DFT results

Formula & Symmetry & Case & measured & Method & Calculated band-gap energy [eV] \\
\hline
PbSnO$_{3}$ & R$\bar{3}$ & pressure: 3 GPa & PbSnO3 (Fd-3m) at ambient pressure: band gap 2.8 eV (powder, UV-vis diffuse reflectance) & HSE06 hybrid DFT & 3.9 \\
BaPo & Fm-3m & - & - & LDA (VWN) & 1.4 \\
Cd3Mg2SSe4 & R3m & - & - & HISS & 2.4 \\
ZrGeO$_{4}$ & Cmmm & pressure: 6 GPa & - & r2SCAN0 & 4.4 \\
ordered PdGe$_{0.5}$Si$_{0.5}$ & Pmc2$_{1}$ & lattice fixed to that of Ni$_{2}$GeSi & - & HSE06 hybrid DFT & 0.0 \\
SbNbO$_{4}$ & Cmc2$_{1}$ & (001) in-plane biaxial strain of +0.8% & unstrained SbNbO4 (Pna21): band gap 3.1 eV (powder) & HSE06 hybrid DFT & 3.3 \\
Cd2Hg2SeSTe2 & Pm & - & - & MS2 & 0.0 \\
SrSiO3 & Pm-3m & -0.8% uniaxial strain along [110] & - & HSE06 hybrid DFT & 4.7 \\
Ni$_{2}$CuSn & P4/mmm & - & - & HSE06 hybrid DFT & 0.0 \\
Sr2H4SeS3 & Cm & -1% uniaxial strain along [001] & - & PBE0 & 5.0 \\
Ge$_{2}$C & I$\bar{4}$m2 & - & - & DFT-LDA & 0.0 \\
B$_{6}$NP$_{5}$ & P3m1 & - & - & optB88-vdW & 1.1 \\